Calculated properties

compound & symmetry & system & method & remark & theoretical band gap [eV] & experiment \\
\hline
rocksalt CaS & Fm3̄m & - & DFT (PBEsol) & - & 2.15 & band gap 4.41 eV \\
perovskite KMgF₃ & Pm3̄m & - & optB86b-vdW & - & 7.27 & - \\
MnSiO₃ clinopyroxene & - & - & vdW-DF-cx & - & 1.91 & - \\
2H-WSe2 & P63/mmc & - & rVV10 & - & 0.92 & band gap 1.2 eV (indirect) \\
monoclinic CuP₂ & P2₁/c & - & PBE0 & - & 2.20 & band gap 1.55 eV (optical absorption edge at room temperature) \\
B2 CsI & - & - & HSEsol & - & 4.80 & band gap 6.4 eV (host lattice of activated phosphor) \\
monoclinic CsSbSe₂ & P2₁/c & - & HSE06+D3 & - & 2.00 & - \\
orthorhombic perovskite TmFeO₃ & - & - & r²SCAN+D4 & 4f levels left out & 1.63 & - \\
cubic CsSnCl₃ & - & - & HSE06, corrected for spin-orbit coupling & - & 1.07 & optical gap 2.83 eV (at room temperature, by diffuse reflectance, on a powder) \\
orthorhombic Ga₂SnGeS₆ & Fdd2 & r2SCAN+rVV10 optimized structure & r²SCANh & - & 2.14 & - \\
gamma-CuI & - & r2SCAN+rVV10 optimized structure & HSE06 hybrid DFT & - & 2.72 & band gap 2.95 eV \\
rock-salt MnO & Fm-3m & - & HSEsol & - & 2.95 & band gap 3.6 eV \\
diamond-cubic Ge & Fd-3m & on the r2SCAN structure & G₀W₀@r²SCAN, plus r²SCAN's shift by spin-orbit coupling & - & 0.68 & - \\
skutterudite IrSb₃ & - & geometry optimized with r2SCAN & LC-ωPBE & - & 4.70 & - \\
orthorhombic Rb₂CuVS₄ & Fddd & - & PBE+D3 & - & 1.27 & - \\
Ba3V2O8 & R-3m & - & PBE+U & - & 3.76 & band gap 3.57 eV (powder, UV-vis diffuse reflectance) \\
orthorhombic BaHgSe₂ & Pmc2₁ & r2SCAN+rVV10 optimized structure & G₀W₀@HSE06 & - & 2.02 & band gap 1.56 eV (optical diffuse reflectance spectroscopy) \\
β-Ga2Se3 & Cc & on the r2SCAN structure & CAM-B3LYP & - & 4.61 & band gap 2.04 eV (β, 77 K, indirect, electroabsorption) \\
orthorhombic LaInO₃ & - & - & HSEsol & - & 4.43 & - \\
Na2Ga2GeS6 & Fdd2 & on the r2SCAN structure & mTASK & - & 4.27 & band gap 3.29 eV (orthorhombic) \\
triclinic AgPd(IO₃)₃ & P1̄ & - & B3LYP & it relaxed far from the starting structure & 3.61 & - \\
tetragonal BaMn₂As₂ & I4/mmm & - & MS2 & - & 0.31 & band gap 0.86 eV (single crystal, infrared transmission) \\
barite-type BaCrO₄ & - & geometry optimized with r2SCAN & mBJ & - & 3.52 & band gap 2.63 eV \\
bismuthinite (Bi2S3) & Pnma & - & optB88-vdW & - & 1.29 & band gap 1.3 eV (orthorhombic) \\
tiemannite (HgSe) & - & - & optB88-vdW & - & 0.00 & band gap 0.0 eV (zero-gap material) \\
nantokite (CuCl) & - & - & LAK & - & 0.97 & band gap 3.4 eV \\
neodymium orthoferrite (NdFeO₃) & - & - & optB86b-vdW & 4f levels left out & 0.58 & optical gap 2.06 eV (orthorhombic) \\
hexagonal La₃CuGeSe₇ & P6₃ & - & r²SCANh & - & 2.20 & band gap 2.0 eV (hexagonal, approximate value) \\
RbCuZrSe3 & Cmcm & on the r2SCAN+rVV10 structure & PBEsol with its own U and V & - & 0.77 & band gap 0.95 eV (diffuse reflectance) \\
matlockite-type BaClF & - & - & PBE+D3 & - & 5.41 & - \\
orthorhombic Ba₂HgS₅ & Pnma & - & HSE06 hybrid DFT & - & 2.74 & - \\
Er₂CdS₄ spinel & - & geometry optimized with r2SCAN & an optimally tuned hybrid & 4f levels left out & 2.74 & band gap 1.8 eV (spinel) \\